ordered LiBa₀.₅Ca₀.₅Sb₀.₂₅As₀.₇₅ [Cm] by DFT-PBEsol (remark: doubtful: it relaxed to a cell whose proportions differ from the given one's by over 8%) → volume 23.9 Å³/atom
magnesium orthosilicate [P3̄m1], +3.6% strain along the [112̄0] axis, no transverse cell relaxation by DFT-HSE06 → calculated VBM–CBM gap 6.42 eV [measured: unstrained Mg2SiO4 (Pnma): optical gap 8.4 eV (optical absorption and reflectivity)]
AgAuZnGeTe4 [I-4] by DFT-HSE06 → calculated VBM–CBM gap 0.45 eV
CdK₂SiTe₄ [I4̄2m] by WC → calculated VBM–CBM gap 1.10 eV
ordered TiTaSi₀.₂₅Ge₀.₇₅ [Amm2] by DFT-r2SCAN → volume 16.9 Å³/atom
K4Ba4As3P [P-43m] by DFT-r2SCAN → low-frequency dielectric constant 9.7
CuAu₃ [I4/mmm], -1.2% isotropic strain within the (100) plane by PET-OMAD-S (machine-learned potential) (remark: without LO-TO splitting) → highest phonon wavenumber at q = 0 (without LO–TO splitting) 167 cm-1
NbAs [I41md], +2% biaxial strain in the (110) plane, other dimensions held by DFT-r2SCAN → mean distance to the closest neighbouring atom 2.639 Å, minimum first-shell distance around As 2.639 Å, longest As bond length in the first coordination shell 2.685 Å
Al₅Ir [Pmmm], +0.8% isotropic strain within the (010) plane by DFT-PBEsol → lowest ω_opt(Γ) (< 0 if imaginary) 110.0 cm-1
AgPt₂Y₂ [Immm], lattice parameters set to Y₂Pt₂Cu values by DFT-r2SCAN → Drude ħω_p (rms average over x, y and z) 3.685 eV, bulk resistivity × MFP, directional mean 18.29 10⁻¹⁶ Ω m²
HgCs₂Se [Fm3̄m] by WC (remark: doubtful) → hole effective mass (harmonic mean over directions) 1.020 mₑ
β-gold monoselenide [C2/m], +1.5% strain along the [001] axis, no transverse cell relaxation by r2SCAN+D3(BJ) → electronic density of states near the Fermi level (within about 0.2 eV) 0.044 states/eV per atom